Formula, Symmetry, System, Theory, Remark, Result, experiment
nitrate of potash-IV(010) surface, -, film 10.6 angstroms in thickness, DFT (LDA), -, ionization energy 6.39 eV, -
Ti2PtNiSi4, Pm, -, RPBE, -, density of states within about 0.4 eV of the Fermi energy 0.458 states/eV per atom, -
Al3Ag(11-20) surface, P-6m2, film 13.0 angstroms in thickness, DFT (LDA), -, work function 4.21 eV, -
caesium aluminate (CsAlO2), Fd-3m, -, DFT-PBE, -, V/N 17.3 Å^3/atom, volume 16.60 Å³/atom (diffraction)
TiSiC2, R3m, "neutral C interstitial, 28-atom cell", DFT-PBEsol, -, maximum host-atom displacement Δr_max 0.374 Å, -
In2SbBi, P4mm, -, vdW-DF-C09, -, density of states within about 0.4 eV of the Fermi energy 0.299 states/eV per atom, -
Si2CN4(100) surface, Aea2, film 13.8 angstroms in thickness, DFT (LDA), -, electron affinity (EA) 3.25 eV, -
zinc-blende cadmium(II) selenide(110) surface, -, film 8.8 angstroms in thickness, GLLB-SC, -, computed minimum direct energy gap 2.503 eV, "bulk CdSe (sphalerite, F-43m): band gap 1.7 eV (300 K, direct)"
PdFeV2, P4/mmm, -, DFT-PBEsol, -, density of states within about 0.2 eV of the Fermi energy 1.054 states/eV per atom; Fermi-surface average of vF 2.550 10⁵ m/s, -
rhombohedral elemental antimony(10-11) surface, -, film 10.8 angstroms in thickness, optB86b-vdW, doubtful, density of states within about 0.2 eV of the Fermi energy 0.159 states/eV per atom, -
Nb2Si3C5, Imm2, "B incorporated on the C sublattice (BC) (site 3 of 3), 10% B doping", DFT-PBEsol, -, density of states within about 0.4 eV of the Fermi energy 0.413 states/eV per atom, -
GaSc2N3(010) surface, Immm, film 8.9 angstroms in thickness, DFT-PBE, doubtful: it includes the strain energy of another functional's geometry, surface energy γ 0.86 J/m², -
BeGeAs2, R3m, -, SevenNet-l3i5 (machine-learned potential), -, V/N 20.4 Å^3/atom, -
Si3C, P-4m2, under +1.2% of biaxial strain in the (001) plane, GFN1-xTB (tight binding), -, density of states within about 0.4 eV of the Fermi energy 0.193 states/eV per atom, -
silver monochloride (AgCl), -, "film, in (001) orientation,, thickness ~11 Å, K replacing the outermost Ag atoms", vdW-DF-cx, -, electron affinity (EA) 1.72 eV, -
Mg3SSeTe, P3m1, "neutral vacant Mg site (VMg) (next to 1 Se and 3 Te), supercell size: 54 atoms", SCAN, -, maximum site-projected spin moment 0.306 μB, -
AlBN2, P3m1, "(11-20) surface, 8.6 Å film", DFT-HSE06, -, ionization energy 5.92 eV, -
alpha-elemental bismuth(11-20) surface, -, film 18.1 angstroms in thickness, DFT-PBEsol, -, computed energy band gap 0.00 eV, "bulk Bi (R-3m): smallest direct gap 0.01 eV (semimetal, gap at L point, approximate)"
layered hexagonal AlN, P63/mmc, "(10-10) surface, 8.6 Å film", revPBE+D3, doubtful: it includes the strain energy of another functional's geometry, surface energy γ 2.48 J/m², -
cubic sodium wolframate, -, "neutral Na on the W site (NaW), 56-atom cell, chemical potentials of the pure elements", vdW-DF-C09, doubtful: it includes the strain energy of another functional's geometry, defect formation energy 15.21 eV, -
NbTiGe4(010) surface, Amm2, film 3.7 angstroms in thickness, DFT-r2SCAN, -, work function 4.64 eV, -
D019 Co3Mo(10-10) surface, -, film 8.8 angstroms in thickness, RPBE, doubtful: it includes the strain energy of another functional's geometry, surface energy γ 2.79 J/m², -
MoTiN, Imma, -, MACE-MPA-0 (machine-learned potential), without LO-TO splitting, highest optical phonon frequency at Γ 520 cm^-1, -
SnTiS4(110) surface, Imma, film 7.6 angstroms in thickness, DFT-PBE, -, ionization energy 6.20 eV, -
ZrHf2Se6, P-3m1, "neutral Hf on the Zr site (HfZr), supercell size: 36 atoms", PBEsol0, -, computed width of the largest electronic gap close to EF 1.395 eV; computed E_gap (HOMO-LUMO) 1.395 eV, -
Cd3Zn2S3Se2, R3m, "(11-20) surface, 4.1 Å film", DFT-PBEsol, -, computed minimum direct energy gap 2.171 eV, -
Ti2ZrN3, C2/c, -, MACE-MPA-0 (machine-learned potential), -, heat of formation -1.71 eV/atom, -
Al2InSrSb(11-20) surface, P3m1, film 4.5 angstroms in thickness, DFT (LDA), doubtful: it includes the strain energy of another functional's geometry, surface energy γ 0.62 J/m², -
M'-lutetium orthotantalate(010) surface, P2/c, film 10.8 angstroms in thickness, DFT-PBE, -, computed minimum direct energy gap 4.251 eV, -
AlPt(110) surface, P4/mmm, film 13.7 angstroms in thickness, DFT-PBE, -, density of states within about 0.2 eV of the Fermi energy 0.333 states/eV per atom, -
Ga2InAlO6, R3, "Hg incorporated on the Al sublattice (HgAl), 1/4 substitution", DFT-PBEsol, -, substitution energy 8.89 eV, -
L11 CuPt, -, "Pd incorporated on the Pt sublattice (PdPt), 1/16 substitution", PET-OMat-S (machine-learned potential), -, substitution energy 0.15 eV, -